First-principles data

## V3MoSi2 in Fmm2
vdW-DF3-opt2 results
cell volume per atom: 13 Å3/atom

## Ba2HoSbO6 in Fm-3m, -1.5% biaxial strain in the (001) plane
DFT-HSE06 results
remark: not the ground state
magnetization M: 0.4 μB/atom

## Co4SnSi7 in P-43m
DFT-r2SCAN results
vL (polycrystal): 6.943 km s⁻¹
isotropic aggregate VS: 3.496 km s⁻¹
Debye temperature (elastic): 492.0 K

## SrPbHf2O6 in Imm2
DFT-PBEsol results
bulk elastic modulus: 165 GPa

## stannite-type Cu2ZnGeTe4
MS2 results
remark: doubtful: it includes the strain energy of another functional's geometry
ΔHf: -0.1 eV atom⁻¹

## anti-CdI2-type Ti2O in P-3m1, +2% uniaxial strain along [1-100]
PBEsol+U results
cell volume per atom: 13 Å3/atom

## scandium dioxide in P-1, +1% uniaxial deformation along [001]
HSE03 results
mean density of states in a window of roughly ±0.2 eV centred on EF: 0.142 states/eV per atom
strain energy Es: 0.372 meV atom⁻¹
axial stress under uniaxial loading (tensile positive): 1.076 GPa

## Ta3Li2 in I4/mmm
DFT-HSE06 results
mean density of states in a window of roughly ±0.2 eV centred on EF: 0.587 states/eV per atom
Voigt–Reuss–Hill shear modulus: 30.23 GPa
Hill Young's modulus EH: 78.21 GPa
C11: 129.6 GPa
C12: 78.94 GPa
C13: 35.01 GPa

## titanium orthosilicate in F-43m, ε_biax = -1.5% in the (001) plane
DFT-r2SCAN results
strain energy Es: 2.793 meV atom⁻¹
average in-plane stress (tensile positive): -1.373 GPa

## Nb3Rh in P4/mmm
DFT-r2SCAN results
ΔHf: -0.3 eV atom⁻¹

## Ni3Pb in P63/mmc
DFT (LDA) results
mean density of states in a window of roughly ±0.2 eV centred on EF: 0.630 states/eV per atom

## Hf2GaN in R3m
DFT-r2SCAN results
resistivity ρ at 300 K: 24 μΩ cm

## Fe3Ni4Ge in P4/mmm, under an applied pressure of 8 GPa
DFT-PBEsol results
mean density of states in a window of roughly ±0.2 eV centred on EF: 0.749 states/eV per atom
degree of spin polarisation around EF: -34.36 %
max. atomic spin moment ms: 2.517 Bohr magnetons

## La2Ni3Ge in P-6m2, ε_biax = -1% in the (0001) plane
MS0 results
mean density of states in a window of roughly ±0.2 eV centred on EF: 0.685 states/eV per atom
strain energy Es: 2.091 meV atom⁻¹
average in-plane stress (tensile positive): -1.909 GPa

## Mg3Se2Te in Imm2
DFT-HSE06 results
electron effective mass m*: 0.20 m_e

## Ba2LaBiO6 in C2/m
r2SCAN+D3(BJ)-ATM results
cell volume per atom: 17 Å3/atom

## ZrSiS in P4/nmm
DFT-PBEsol results
calculated electronic band gap: 0.0 eV
measured: band gap = 0 eV (tetragonal layered, metallic, no gap)

## Hf2Ti2Ru in R-3m
DFT-HSE06 results
cell volume per atom: 18 Å3/atom

## ZrRuSi2 in R-3m
DFT-r2SCAN results
ρ0λ within the basal plane: 13.95 10⁻¹⁶ Ω m²
ρ0 × λ (∥ c): 19.28 10⁻¹⁶ Ω m²

## PtAu2Cu9 in P-3m1
WC results
ΔHf: -0.1 eV atom⁻¹

## yttria in R-3c
DFT-r2SCAN results
calculated electronic band gap: 5.1 eV
measured: Y2O3 (Ia-3): band gap = 5.6 eV (approximate)

## NaPd2 in Fd-3m
DFT-PBEsol results
resistivity ρ at 300 K: 9 μΩ cm

## Ba2TlSbO6 in I4/m
DFT-PBEsol results
cell volume per atom: 15 Å3/atom

## B3PAsSb in P3m1
revTPSS results
calculated lowest direct band-gap energy E_dir: 1.503 eV